Calculated properties

hexagonal Si2 Sr1 (space group P63mc) was studied in PBEsol, where its V/N equals 23.6 Å^3/atom. In experiments on Si2 Sr1 (P4332), the volume is 23.04 Å³/atom (diffraction).
Within LDA, tetragonal Ag1 Cl4 Cu3 (space group I-42m) is found to have a calculated band gap of 0.25 eV.
tetragonal ordered AlP0.25As0.75 (space group P-4m2) was studied in GFN1-xTB (tight binding), where its second-order elastic constant C44 equals 40.31 GPa, its Voigt-Reuss-Hill Poisson ratio ν_VRH equals 0.309, its H_V (empirical estimate) equals 4.555 GPa, its v_L (polycrystal) equals 5.580 km/s, its transverse elastic wave velocity in the polycrystal equals 2.935 km/s and its Debye temperature from elastic constants equals 351.1 K.
Ca3Y2LuRh6 (space group Cmmm) was studied in r2SCAN+D3(BJ)-ATM, where its heat of formation equals -0.67 eV/atom.
Sn2Si (space group P-3m1) was studied in MACE-MPA-0 (machine-learned potential), where its V/N equals 30.1 Å^3/atom.
monoclinic Al1 As2 Ga3 Ge1 Se1 (space group Cm) was studied in LDA (remark: doubtful: it includes the strain energy of another functional's geometry), where its mixing enthalpy with respect to I-42m Ga4GeAs2Se and I-42m Al4GeAs2Se equals 1.421 meV atom⁻¹.
Within PBEsol, rhombohedral ordered NaCl0.5Br0.5 (space group R-3m) is found to have a lowest Γ-point phonon frequency excluding acoustic modes (imaginary reported as negative) of 91.52 1/cm, a one-third of the trace of the high-frequency dielectric tensor of 2.759, a directionally averaged long-wavelength refractive index of 1.661 and a birefringence Δn (n_e − n_o) of -0.006.
monoclinic Al1 Cs1 Te2 (space group C2/c) was studied in r²SCAN, where its one-third of the trace of the high-frequency dielectric tensor equals 4.311 and its directionally averaged long-wavelength refractive index equals 2.076.
Within PBEsol, tetragonal Mg5 Pd1 Sn1 (space group P4/mmm) is found to have a bulk modulus of 54 GPa.
orthorhombic Cu1 S3 Sc1 Sn1 (space group Cmc21) was studied in r²SCAN, where its m_h* (harmonic average over directions) equals 1.230 m0.
hexagonal N1 Nb2 (space group P63/mmc) (lattice parameters set to Mo2N values) was studied in PBEsol, where its density of states N(E) averaged over approximately E_F ± 0.2 eV equals 0.459 states/eV per atom, its Drude plasma energy ħω_p averaged over directions equals 4.802 eV, its intraband plasma frequency ω_p (E ∥ ab) equals 5.391 eV, its ħω_p,c equals 3.326 eV, its direction-averaged ρλ equals 11.00 10⁻¹⁶ Ω m² and its in-plane ρλ product equals 8.650 10⁻¹⁶ Ω m².
Within PBEsol, MgPt6Ga (space group P4/mmm) is found to have a second-order elastic constant C33 of 315.0 GPa, a second-order elastic constant C44 of 117.7 GPa, a Voigt-Reuss-Hill Poisson ratio ν_VRH of 0.324, a v_L (polycrystal) of 4.457 km/s, a transverse elastic wave velocity in the polycrystal of 2.274 km/s and a Debye temperature from elastic constants of 308.8 K.
Within HSE06, orthorhombic ordered MgGe0.5Si0.5 (space group Amm2) is found to have a calculated band gap of 0.00 eV.
Within r²SCAN, CdCo3O4 (space group R-3m) (remark: not the ground state) is found to have a V/N of 10.2 Å^3/atom.
rhombohedral Bi2 S3 (space group R-3c) was studied in PBEsol, where its calculated lowest direct band-gap energy E_dir equals 1.323 eV. In experiments on Bi2 S3 (Pnma), the smallest direct gap is 1.7 eV (electrodeposited film).
monoclinic Co2 Zn1 Zr2 (space group C2/m) was studied in PBEsol+DMFT, where its largest persistent d-electron local moment in the paramagnet equals 0.156 Bohr magnetons, its largest unscreened (instantaneous) d-shell local moment equals 1.423 Bohr magnetons and its mass enhancement m*/m equals 1.191.
cubic N1 Sc6 Sn2 (space group Fm-3m) was studied in LDA, where its V/N equals 18.8 Å^3/atom.
Within PET-MAD-S 1.6 (machine-learned potential), orthorhombic Ti5 W3 (space group Cmmm) is found to have a lowest Γ-point phonon frequency excluding acoustic modes (imaginary reported as negative) of 73.27 1/cm.
Within LDA, tetragonal Hf1 Mo1 Zn1 Zr1 (space group P4mm) is found to have a density of states N(E) averaged over approximately E_F ± 0.2 eV of 0.854 states/eV per atom and an avg. Fermi velocity v_F of 3.813 10⁵ m/s.
α-MoTe2 (under uniaxial strain of -0.5% in the [0001] direction) was studied in PBEsol on HSE06 bands with spin–orbit coupling, where its average electron mobility perpendicular to the stress at 300 K equals 147.7 cm2/V·s, its isotropically averaged hole mobility (T = 300 K) equals 84.34 cm2/V·s, its μ_p (∥ stress, 300 K) equals 51.18 cm2/V·s and its 300 K mobility of holes averaged over directions perpendicular to the stress equals 100.9 cm2/V·s.
tetragonal Hf2 Rh3 Y1 (space group P4/mmm) was studied in r²SCAN, where its unit-cell parameter a equals 3.229 Å, its c lattice constant equals 10.53 Å, its crystal density equals 11.42 g/cc and its ⟨d_NN⟩ equals 2.803 Å.
Within r2SCAN+D3(BJ)+SOC, hexagonal Ir1 Lu1 (space group P63/mmc) (under uniaxial strain of +1.2% in the [0001] direction) is found to have a density of states N(E) averaged over approximately E_F ± 0.2 eV of 0.722 states/eV per atom, an avg. Fermi velocity v_F of 4.040 10⁵ m/s, an E_strain of 1.119 meV atom⁻¹ and a σ (uniaxial, tension positive) of 1.448 GPa.
Within PBEsol, cubic Al1 Cu2 Pt1 (space group F-43m) (remark: without LO-TO splitting) is found to have a highest-frequency Γ mode without LO–TO splitting of 289 1/cm.
Ti3Zn2In (space group Cmmm) was studied in PBEsol+DMFT, where its largest persistent d-electron local moment in the paramagnet equals 0.497 Bohr magnetons, its largest unscreened (instantaneous) d-shell local moment equals 1.753 Bohr magnetons and its mass enhancement m*/m equals 1.538.